First-principles data

Cs2SnI6 (space group Fm-3m) / PBE / cell volume per atom 49 A^3/atom [measured: volume = 43.67 Å³/atom (293 K, diffraction)]
GdN (gadolinium(III) nitride) (space group Fm-3m) / PET-OMat-S (machine-learned potential) / cell volume per atom 16 A^3/atom [measured: volume = 15.62 Å³/atom (diffraction)]
AlInGa6N8 (space group P1) / r2SCAN / cell volume per atom 12 A^3/atom
CoNiAl2 (space group P4/mmm) / CHGNet 0.3.0 (machine-learned potential) / cell volume per atom 12 A^3/atom
orthorhombic zinc silicon nitride (space group Pna21) / PBE / cell volume per atom 11 A^3/atom
H6LaO6Y (space group P-6) / PBEsol / cell volume per atom 9 A^3/atom
CGe4Si3 (space group P3m1) / r2SCAN / cell volume per atom 19 A^3/atom
Nb2O8ScY (space group P2) / PBE / cell volume per atom 12 A^3/atom
1T-HfS2 (space group P-3m1) / PBE+D3(BJ) / cell volume per atom 22 A^3/atom
VNbS4 (space group Cmmm) / PBEsol / cell volume per atom 18 A^3/atom
HfO8TiZr2 (space group P1) / r2SCAN / cell volume per atom 11 A^3/atom
Ni2PtSiTi2 (space group P21/m) / PET-OMat-S (machine-learned potential) / cell volume per atom 14 A^3/atom